chromium(III) sulfide (Cr₂S₃) (R-3, no. 148); B3LYP; calculated direct gap Eg,dir: 1.665 eV; maximum local spin moment: 2.556 Bohr magnetons [measured: band gap = 0.98 eV (powder, UV-Vis absorption), ordered moment = 1.72 μB (β, for Cr, 4.2 K, Cr I site)]
ordered AlP₀.₅As₀.₅ (P-4m2, no. 115); revPBE; calculated direct gap Eg,dir: 1.574 eV
xenotime-type lanthanum phosphate; HSE06@PBE; calculated direct gap Eg,dir: 7.868 eV [measured: LaPO4 (P21/c): band gap = 8.7 eV]
MgGeTi₂O₆ (R3, no. 146); r2SCANh; calculated direct gap Eg,dir: 2.973 eV